Simulation summary

compound  space group  functional  result  expt.
EuRhAl4Si2  P4/mmm  r²SCAN  calculated band gap 0.0 eV  -
NpCa3Na2O6  C2/m  r²SCAN  sizes of spin moments (with spin-orbit coupling, Np) 2.47 μB  -
Ga6PtRhBa2  R-3m  r²SCAN  elastic constant (C11) 134 GPa; elastic constant (C12) 54.1 GPa; elastic constant (C13) 48.1 GPa; elastic constant (C33) 137 GPa; elastic constant (C44) 48.4 GPa; elastic constant (C14) -19.7 GPa  -
La3Ba  P4/mmm  r²SCAN  colour CIELAB (L*) 84; colour CIELAB (a*) 0.00; colour CIELAB (b*) -1; colour CIELAB (C*) 1  -
PtRh2Sr6  P-31m  r²SCAN  mean Bader basin volume (Sr) 27.1 Å³; mean Bader basin volume (Rh) 52.4 Å³; mean Bader basin volume (Pt) 57.6 Å³  -
NaLiPaS3  P21/m  r²SCAN  net magnetic moment 0.0 μB per atom  -
AmSbO4  P21/c  r²SCAN  electrons per atom (filled shells, Sb 5p) 1.1; band centre from the valence band top (filled shells, Sb 5p) -6.66 eV; electrons per atom (filled shells, O 2p) 4.9; band centre from the valence band top (filled shells, O 2p) -4.28 eV  -
Al2V4CN  P-3m1  r²SCAN  bulk modulus 190 GPa  -
Sr2Pd5Ge4  Cmce  r²SCAN  resistivity times mean free path along worst axis 41.4 ×10⁻¹⁶ Ω m²  -
Rh3Te2  Ibam  r²SCAN  volume 18 Å³ per atom  Rh3Te2 (Cmcm): volume 17.70 Å³/atom (diffraction)
Pd6ScY5  Immm  r²SCAN  formation energy -0.9 eV per atom  -
Ru2Y2Ge2C  C2/m  r²SCAN  shear modulus 64.5 GPa; Young's modulus 165 GPa; Poisson ratio 0.28; density 7.30 g/cm³; hydrostatic bulk modulus 126 GPa; universal anisotropy index 0.55  -